Calculated properties

With HISS, we obtain for DyIBr (P21/m) a net magnetization of 1.33 Bohr magnetons per atom. With GGA-PBEsol, we obtain for HfMnCrO6 (P312) (on the lattice of TiMnCrO6) a net magnetization of 0.56 Bohr magnetons per atom. In experiments on CdVO3 (Pnma), the net moment is 0.2 μB/atom (roughly, at 2 K, by SQUID magnetometry, on a polycrystal). Calculations on CdVO3 (I4/mcm) with GGA-PBEsol yield a net magnetization of 0.03 Bohr magnetons per atom. With BEEF-vdW, we obtain for Zr4CrN5 (R-3m) a net magnetization of 0.21 Bohr magnetons per atom. With r²SCAN, we obtain for RuNiCo4 (C2/m) a net magnetization of 1.60 Bohr magnetons per atom. Calculations on FePd2Ni (P2/m) (at 12 GPa) with r2SCAN+SOC yield a net magnetization of 1.13 Bohr magnetons per atom. Calculations on MnAu3In (P21/m) with r2SCAN+rVV10 yield a net magnetization of 0.87 Bohr magnetons per atom. Calculations on La2CrRu3P4 (P-4m2) with optB88-vdW yield a net magnetization of 0.27 Bohr magnetons per atom. Calculations on Ta2Mn3Al (P4/mmm) (-3.6% biaxial strain in the (110) plane) with LDA (VWN) yield a net magnetization of 0.23 Bohr magnetons per atom. Calculations on Ti3Cu4 (I4/mmm) (-2.4% uniaxial strain along [001]) with r²SCAN yield a net magnetization of 0.06 Bohr magnetons per atom. With LDA+SOC, we obtain for CdMoF6 (R-3) (-1.6% biaxial strain in the (0001) plane) a net magnetization of 0.25 Bohr magnetons per atom. Calculations on Rb3FeH6 (Fm-3m) with B1WC yield a net magnetization of 0.10 Bohr magnetons per atom. With WC, we obtain for CrS (P63/mmc) (remark: not the ground state) a net magnetization of 1.19 Bohr magnetons per atom. With r²SCAN, we obtain for TiHf2TaO8 (C222) (remark: not the ground state) a net magnetization of 0.08 Bohr magnetons per atom. With GGA-PBEsol, we obtain for Pu3Al (P4mm) (+1.2% biaxial strain in the (001) plane) a net magnetization of 0.00 Bohr magnetons per atom. Calculations on USb2 (P4/nmm) with PBEsol+SOC yield a net magnetization of 0.00 Bohr magnetons per atom.